Computed values

Ga$_6$Se$_5$S (Cm)
functional: MACE-MPA-0+D3(BJ) (machine-learned potential)
bulk modulus: 38 GPa

rocksalt CaS (Fm$\bar{3}$m)
functional: HSE06
calculated band gap: 3.5 eV
observed: band gap = 4.41 eV

Al2InN3 (P-3m1), -2% biaxial strain in the (0001) plane
functional: LDA
electron effective mass: 0.37 m_e

TaS2 (R-3m)
functional: PBE+D3(BJ)
lattice constant a: 3.328 Å
lattice constant c: 35.20 Å
density: 7.229 g/cm³
mean distance to the nearest neighbour: 2.466 Å
shortest distance from Ta to its first shell of neighbours: 2.465 Å
longest distance from Ta to its first shell of neighbours: 2.467 Å
observed: a = 3.335, c = 35.85 Å (6R); TaS2 (trigonal): density = 7.1 g/cm³ (powder, pyknometric)

SnSO$_4$ (Pnma), P = 9 GPa
functional: rVV10
remark: without LO-TO splitting
highest zone-center phonon: 1155 cm-1

B$_2$Al$_5$As$_5$Sb$_2$ (R3m)
functional: LDA
hole mass (harmonic mean over directions): 0.295 m_e

LaTiY2O6 (P3m1)
functional: PBE
density: 5.667 g/cm³
mean distance to the nearest neighbour: 2.242 Å
lattice constant a: 3.686 Å
lattice constant c: 11.47 Å
mean distance from the Ti site to its 4 nearest neighbours: 2.127 Å

Ta2Nb2CN3 (P-6m2)
functional: PBE
remark: doubtful
density of states within about 0.2 eV of the Fermi level: 0.383 states/eV per atom

ZnZr$_4$GeC$_2$ (P$\bar{6}$m2), +2.4% axial strain along [11$\bar{2}$0] at fixed cross-section
functional: PBE
density of states within about 0.2 eV of the Fermi level: 0.558 states/eV per atom
energy relative to the unstrained cell: 6.179 meV/atom
uniaxial stress, positive in tension: 5.182 GPa

ordered CdSe$_{0.4}$Te$_{0.6}$ (R3m), [1$\bar{1}$00], [11$\bar{2}$0] shear strain component = +1.12%
functional: PBEsol+D3
energy relative to the unstrained cell: 0.165 meV/atom
shear stress: 0.162 GPa

manganese gallium aluminum germanide Mn$_2$GaAlGe$_2$ (P4mm), ε$_{biax}$ = -0.8% in the (110) plane
functional: MACE-MPA-0 (machine-learned potential)
volume: 15 Å³/atom

Al2AsSb (R3m)
functional: PBEsol
lowest optical phonon at the zone centre (negative if imaginary): 56.35 cm⁻¹

calcium lead bromide Ca$_2$PbBr$_6$ (P$\bar{3}$m1)
functional: PBE
remark: without LO-TO splitting
highest zone-center phonon: 183 cm-1

Cd$_3$Pb$_2$S$_4$Se (Imm2), ε$_{biax}$ = +1.5% in the (001) plane
functional: PBEsol
remark: doubtful
electron effective mass: 0.32 m_e

chromium selenide CrSe$_2$ (Fd$\bar{3}$m)
functional: rev-vdW-DF2
density of states within about 0.4 eV of the Fermi level: 0.636 states/eV per atom
spin polarisation near the Fermi level: 67.54 %
largest spin moment on one atom: 2.485 μB
energy relative to the octahedral (1T) structure: 30.33 meV/atom

ZrSSe, freestanding sheet
functional: r2SCAN
calculated smallest direct gap: 1.530 eV

hafnium cobalt nickel silicide HfCoNiSi$_2$ (I$\bar{4}$m2), ε$_{biax}$ = +1.5% in the (100) plane
functional: LDA
density of states within about 0.2 eV of the Fermi level: 0.756 states/eV per atom
largest spin moment on one atom: 0.000 μB

alpha-SnO (P4/nmm)
functional: PBE+D3(BJ)
lattice constant a: 3.838 Å
lattice constant c: 4.747 Å
density: 6.400 g/cm³
mean distance to the nearest neighbour: 2.243 Å
observed: a = 3.81 Å (tP4), density = 6.45 g/cm³ (tP4)

indium gallium sulfide InGaS$_3$ (R3c), ε$_{biax}$ = +3% in the (0001) plane
functional: PBEsol
volume: 21 Å³/atom

ordered In$_{0.5}$Ga$_{0.5}$N (P3m1), +1.5% axial strain in the [1$\bar{1}$00] direction
functional: LDA
electron effective mass: 0.07 m_e

scandium indium phosphide Sc$_2$InP$_3$ (P$\bar{6}$m2)
functional: r2SCAN
calculated band gap: 0.0 eV

lithium iridium rhenium oxide Li$_2$IrReO$_6$ (R3), ε$_{biax}$ = +1% in the (0001) plane
functional: SevenNet-0 (machine-learned potential)
energy relative to the unstrained cell: 1.100 meV/atom
mean in-plane stress, positive in tension: 1.705 GPa

ordered Si$_{0.5}$Ge$_{0.5}$ (P6$_3$/mmc)
functional: PBE
remark: doubtful: it includes the strain energy of another functional's geometry
energy relative to the Imm2 structure: 329.4 meV/atom

lead niobium oxide PbNb$_2$O$_6$ (R3), ε$_{biax}$ = +0.5% in the (0001) plane
functional: PET-OMAD-S (machine-learned potential)
volume: 14 Å³/atom
observed: unstrained PbNb2O6 (R3m): volume = 13.62 Å³/atom (diffraction)

lead lanthanum zirconium oxide PbLa$_2$ZrO$_6$ (P2$_1$/c)
functional: PBE
calculated smallest direct gap: 1.117 eV

InGa$_2$BAs$_4$ (Pm), ε$_{biax}$ = +3.6% in the (001) plane
functional: r2SCAN
volume: 23 Å³/atom

GaScAs$_2$O$_8$ (P$\bar{4}$)
functional: MACE-MPA-0 (machine-learned potential)
bulk modulus: 20 GPa

cadmium tin oxide CdSnO$_3$ (C2/m), +2% (001) biaxial strain, out-of-plane dimension fixed
functional: MACE-MPA-0 (machine-learned potential)
energy relative to the unstrained cell: 8.471 meV/atom
mean in-plane stress, positive in tension: 4.567 GPa

AlGa$_2$Sb$_2$As (P3m1)
functional: PET-OMat-S (machine-learned potential)
lowest optical phonon at the zone centre (negative if imaginary): 41.15 cm⁻¹

manganese germanide Mn$_3$Ge (Pm$\bar{3}$n), +2% axial strain in the [001] direction
functional: SevenNet-l3i5 (machine-learned potential)
volume: 12 Å³/atom

Sn5Ge7Si4 (P3m1), +3% shear strain between [1-100] and [11-20]
functional: PET-OMAD-S (machine-learned potential)
energy relative to the unstrained cell: 1.846 meV/atom
shear stress: 0.783 GPa

silver gold iodide Ag$_3$AuI$_4$ (P3m1)
functional: PBE+D3
hole mass (harmonic mean over directions): 0.691 m_e